zinc metavanadate (C2, #5), +1.5% isotropic strain within the (001) plane
functional: GGA-PBE
m_h* (harmonic average over directions): 2.338 m_e

Zn2SSe (P3m1, #156)
functional: HSE06@PBE
calculated energy band gap: 2.35 eV

Cs2Pb2Cl3Br3 (Cm, #8), -0.8% isotropic strain within the (100) plane
functional: PET-OMAD-S+D3(BJ) (machine-learned potential)
energy difference ΔE with respect to the unstrained lattice: 0.486 meV/atom
mean biaxial stress (tension positive): -0.247 GPa

ScGaAl2N4 (Pm)
functional: LDA
calculated smallest direct gap: 3.223 eV

InGaAl2N4 (Cm, #8)
functional: HSE06@PBE
calculated energy band gap: 2.95 eV

MoTaS2Se2 (P-6m2, #187)
functional: PBE+D3(BJ)
heat of formation: -0.94 eV atom⁻¹

Nb2MoVSe8 (Pm, #6)
functional: GGA-PBE
remark: doubtful: it includes the strain energy of another functional's geometry
heat of formation: -0.54 eV atom⁻¹

Sc2S2Se (P-3m1, #164)
functional: HSE
calculated energy band gap: 1.82 eV

Co4GeSi3 (R3, #146), -0.75% isotropic strain within the (0001) plane
functional: GGA-PBEsol
energy difference ΔE with respect to the unstrained lattice: 1.603 meV/atom
mean biaxial stress (tension positive): -3.154 GPa

SrLuAl4Ge4 (P2/m)
functional: GGA-PBE
cell parameter a: 6.913 angstrom
length of lattice vector b: 4.253 angstrom
cell parameter along the c axis: 7.430 angstrom
volumetric mass density: 5.025 g/cm3
average nearest-neighbour interatomic distance: 2.643 angstrom
angle β between the conventional lattice vectors a and c: 90.05 deg

PbSiP2 (P3m1), -1.6% biaxial strain in the (0001) plane
functional: PBE+D3(BJ)
energy difference ΔE with respect to the unstrained lattice: 5.622 meV/atom
mean biaxial stress (tension positive): -2.265 GPa

C14 TiCr2 (P6_3/mmc, #194)
functional: GGA-PBEsol
average volume per atom: 13.0 Å^3/atom
lab value: volume 14.05 Å³/atom (diffraction)